Simulation summary

crystal, space group, system, functional, volume per atom [Å^3/atom], observed
LaNbCoAu, Amm2, -, PW91, 21.2, -
Cd2SSe, P3m1, -1.5% biaxial strain in the (11-20) plane, GGA-PBEsol, 26.1, -
NaLuTi2O6, Amm2, at a pressure of 5 GPa, GGA-PBE, 11.4, -
LaTaO4, Cmc21, +1.5% biaxial strain in the (001) plane, PET-MAD-S 1.6+D3(BJ) (machine-learned potential), 13.7, unstrained LaTaO4 (Cmc21): volume = 13.63 Å³/atom (diffraction)
Ca3NCl3, Pm-3m, -, PBE+D3(BJ), 21.8, -
MgS, P3m1, -, GGA-PBE, 23.1, MgS (Fm-3m): volume = 17.61 Å³/atom (diffraction)
TiTaCoAl5, P4/mmm, -, RPBE, 15.5, -
InGaAl2N4, I-4, -1.2% uniaxial strain parallel to [100], DFT-LDA, 11.4, -
spinel TiS2, -, under biaxial strain of -0.75% in the (001) plane, GGA-PBEsol, 18.4, unstrained TiS2 (C2/m): volume = 39.12 Å³/atom (diffraction)
Heusler Co2MnGa, -, at a pressure of 8 GPa, GGA-PBE, 11.3, -
Mg2Zn2STe3, Cm, -, PET-OMAD-S (machine-learned potential), 27.8, -
Hf2ZrWC4, C2/m, under biaxial strain of -1% in the (100) plane, r²SCAN, 11.8, -
cubic ZrO2, Fm-3m, at a pressure of 6 GPa, GGA-PBE, 10.9, ZrO2 (Fm-3m) at ambient pressure: volume = 10.99 Å³/atom (diffraction)
SnCdZnO3, P3m1, -, GGA-PBEsol, 15.1, -
Ni3Sn2Bi2, Cm, +1% uniaxial strain along [100], PET-OMat-S (machine-learned potential), 19.8, -
CuInSi, I4mm, -, DFT-LDA, 16.3, -